Band gap: calculated and measured

Heusler ErPd2Sn. Experiment gives 0 eV (a metal, no gap). Calculations give 0.00 eV with DFT-HSE06, 0.00 eV with WC, 0.00 eV with OFR2, 0.00 eV with DFT-PBEsol and 0.00 eV with DFT-r2SCAN.

AuCu3-type UPb3 (Pm-3m). Measurements give 0 eV (a metal, no gap). Calculations give 0.00 eV with mBEEF, 0.00 eV with DFT-r2SCAN, 0.00 eV with DFT (LDA), 0.00 eV with DFT-HSE06 and 0.00 eV with DFT-PBEsol.

NaSbS2 (C2/c). In the lab it is 1.73 eV (optical gap, at room temperature, by diffuse reflectance, on a powder). Calculations give 0.00 eV with DFT (LDA), 0.36 eV with PBEsol+D3, 0.35 eV with DFT-PBEsol, 1.10 eV with DFT-r2SCAN and 1.62 eV with DFT-HSE06.

LaNiBN (P4/nmm). Experiment gives 0 eV (a metal, no gap). Calculations give 0.00 eV with DFT-PBEsol, 0.00 eV with DFT-HSE06, 0.00 eV with DFT-r2SCAN, 0.00 eV with DFT (LDA) and 0.00 eV with DFT-PBE.